Formula; Symmetry; Case; Functional; Remark; Formation energy per atom [eV atom⁻¹]; experiment
magnesium germanium arsenide; No. 122; -; PBEsol; -; -0.23; -
W2S3Te; Pmn21; -; PET-OMAD-S+D3(BJ) (machine-learned potential); -; -0.76; -
W2NbTaSe3S5; No. 6; -; r2SCAN+D3(BJ); -; -0.98; -
AgLi2; No. 160; -; MACE-MPA-0 (machine-learned potential); -; -0.11; -
Zn3SSeTe; Cm; -; PBE+D3(BJ); doubtful: it includes the strain energy of another functional's geometry; -0.60; -
Sn2Cu3Ni3; No. 187; -; PBE; -; -0.04; -
Ga2BAl3As6; P31m; -; SevenNet-0 (machine-learned potential); -; -0.30; -
rock-salt magnesium selenide; -; -; rSCAN; -; -1.46; formation enthalpy -293 kJ/mol (powder, tabulated experimental enthalpy)
AlGaSe3; No. 161; -; PBEsol; -; -0.61; -
AlY3F12; No. 229; -; MS2; doubtful: it includes the strain energy of another functional's geometry; -3.84; -
VS2; P-3m1; sheet, 1 layer; LDA; -; -1.01; -
LiNbO3-type MgTiO3; R3c; -; PBE; doubtful: it includes the strain energy of another functional's geometry; -2.91; MgTiO3 (R-3): formation enthalpy -1571.8 kJ/mol (298 K)
TaZrC2; No. 123; -; PW91; doubtful: it includes the strain energy of another functional's geometry; -0.81; -
Ga3PAs2; No. 44; -; r2SCAN; -; -0.48; -
CuPt-ordered InAlP2; R3m; -; PBEsol; -; -0.37; -
Al6AsP2Sb3; No. 8; -; SevenNet-l3i5 (machine-learned potential); -; -0.32; -
Ga2Al2As3Bi; No. 6; -; PBE; -; -0.24; -
Hg8SeS3Te4; No. 156; -; PET-OMat-S (machine-learned potential); -; -0.12; -
SnTiSrBaO6; No. 47; -; LDA; -; -3.04; -
Sc2TaNbO8; P2; -; PBEsol; -; -3.24; -
α-PbO; P4/nmm; sheet, 1 layer; SevenNet-l3i5 (machine-learned potential); doubtful: it includes the strain energy of another functional's geometry; -1.11; -
strontium plumbate; No. 74; -; r2SCAN; -; -1.95; SrPbO3 (Pnma): formation enthalpy -949.4 kJ/mol (powder, 298.15 K, isoperibol solution calorimetry in 6M HCl)
Ni2Pt3Co; No. 123; -; PET-OMat-S (machine-learned potential); -; -0.10; -
Al4AsSb3; No. 215; -; PET-OMat-S (machine-learned potential); -; -0.21; -